## Rb$_3$GaO$_3$ (C2/m)
r²SCANh results
remark: without LO-TO splitting
highest phonon wavenumber at q = 0 (without LO–TO splitting): 645 cm-1

## Ca3Ti2O7 (Cmc21)
r²SCANh results
remark: without LO-TO splitting
highest phonon wavenumber at q = 0 (without LO–TO splitting): 824 cm-1

## BiZn$_2$VO$_6$ (P-1)
DFT (r2SCAN) results
remark: without LO-TO splitting
highest phonon wavenumber at q = 0 (without LO–TO splitting): 878 cm-1

## layered perovskite calcium pyroniobate (P2$_1$)
r²SCANh results
remark: without LO-TO splitting
highest phonon wavenumber at q = 0 (without LO–TO splitting): 891 cm-1

## Ba$_2$HfO$_4$ (I4/mmm)
B3LYP results
remark: without LO-TO splitting
highest phonon wavenumber at q = 0 (without LO–TO splitting): 535 cm-1

## NbVO$_4$ (C2/m)
r²SCAN+U results
remark: without LO-TO splitting
highest phonon wavenumber at q = 0 (without LO–TO splitting): 856 cm-1

## Rb$_2$CdSnS$_4$ (I-42m)
HSEsol results
remark: without LO-TO splitting
highest phonon wavenumber at q = 0 (without LO–TO splitting): 364 cm-1

## Li$_2$TiN$_2$ (P-3m1)
DFT (r2SCAN) results
remark: without LO-TO splitting
highest phonon wavenumber at q = 0 (without LO–TO splitting): 699 cm-1

## Hg$_2$GeSiP$_4$ (I-4)
r²SCANh results
remark: without LO-TO splitting
highest phonon wavenumber at q = 0 (without LO–TO splitting): 469 cm-1

## CdAlSbTe (R3m)
r²SCANh results
remark: without LO-TO splitting
highest phonon wavenumber at q = 0 (without LO–TO splitting): 305 cm-1

## GeV$_3$O$_9$ (P4/ncc)
r²SCAN+U results
remark: without LO-TO splitting
highest phonon wavenumber at q = 0 (without LO–TO splitting): 1069 cm-1

## PbTaF$_7$ (P2$_1$/m)
r²SCAN0 results
remark: without LO-TO splitting
highest phonon wavenumber at q = 0 (without LO–TO splitting): 678 cm-1

## CuAlTeS (Cc)
r²SCANh results
remark: without LO-TO splitting
highest phonon wavenumber at q = 0 (without LO–TO splitting): 420 cm-1

## La2Si3O9 (P-1)
r²SCAN0 results
remark: without LO-TO splitting
highest phonon wavenumber at q = 0 (without LO–TO splitting): 1084 cm-1

## orthorhombic rubidium fluoroborate
hybrid DFT (HSE06) results
remark: without LO-TO splitting
highest phonon wavenumber at q = 0 (without LO–TO splitting): 1180 cm-1

## LaSbS$_3$ (Pnma)
r²SCAN+rVV10 results
remark: without LO-TO splitting
highest phonon wavenumber at q = 0 (without LO–TO splitting): 321 cm-1

## Ta$_3$O$_7$F (Cmmm)
r²SCANh results
remark: without LO-TO splitting
highest phonon wavenumber at q = 0 (without LO–TO splitting): 909 cm-1

## orthorhombic magnesium germanium nitride (Pna2$_1$)
DFT (r2SCAN) results
remark: without LO-TO splitting
highest phonon wavenumber at q = 0 (without LO–TO splitting): 793 cm-1

## barium tellurite (P2$_1$/m)
B3LYP results
remark: without LO-TO splitting
highest phonon wavenumber at q = 0 (without LO–TO splitting): 739 cm-1
experiment: highest zone-centre phonon = 750 cm⁻¹ (infrared absorption)

## scheelite-type strontium molybdate(VI) (I4$_1$/a)
r²SCANh results
remark: without LO-TO splitting
highest phonon wavenumber at q = 0 (without LO–TO splitting): 923 cm-1
experiment: highest zone-centre phonon = 887 cm⁻¹ (powder, Raman)

## BaMo3O10 (P21/c)
r²SCAN+U results
remark: without LO-TO splitting
highest phonon wavenumber at q = 0 (without LO–TO splitting): 1001 cm-1

## byströmite (magnesium antimonate)
r²SCANh results
remark: without LO-TO splitting
highest phonon wavenumber at q = 0 (without LO–TO splitting): 823 cm-1

## LiSi2N3 (Cmc21)
DFT (r2SCAN) results
remark: without LO-TO splitting
highest phonon wavenumber at q = 0 (without LO–TO splitting): 1079 cm-1

## K2NiF4-type Ba$_2$ZrO$_4$
r²SCANh results
remark: without LO-TO splitting
highest phonon wavenumber at q = 0 (without LO–TO splitting): 541 cm-1

## Sc2Ti2O7 (P-1)
r²SCANh results
remark: without LO-TO splitting
highest phonon wavenumber at q = 0 (without LO–TO splitting): 800 cm-1

## Lu$_3$TaO$_7$ (C222$_1$)
r²SCANh results
remark: without LO-TO splitting
highest phonon wavenumber at q = 0 (without LO–TO splitting): 926 cm-1

## AgCdAlTe$_3$ (C222)
r²SCANh results
remark: without LO-TO splitting
highest phonon wavenumber at q = 0 (without LO–TO splitting): 323 cm-1

## Mg3Hg2Se5 (C2)
r²SCANh results
remark: without LO-TO splitting
highest phonon wavenumber at q = 0 (without LO–TO splitting): 291 cm-1

## cesium beryllium borate fluoride (R32)
r²SCANh results
remark: without LO-TO splitting
highest phonon wavenumber at q = 0 (without LO–TO splitting): 1312 cm-1

## Cs2ZnTiS4 (Fddd)
HSEsol results
remark: without LO-TO splitting
highest phonon wavenumber at q = 0 (without LO–TO splitting): 473 cm-1

## zirconium(IV) molybdate (C2/c)
hybrid DFT (HSE06) results
remark: without LO-TO splitting
highest phonon wavenumber at q = 0 (without LO–TO splitting): 1072 cm-1

## ordered Bi$_2$Te$_{2.5}$S$_{0.5}$ (R-3m)
r²SCAN+rVV10 results
remark: without LO-TO splitting
highest phonon wavenumber at q = 0 (without LO–TO splitting): 211 cm-1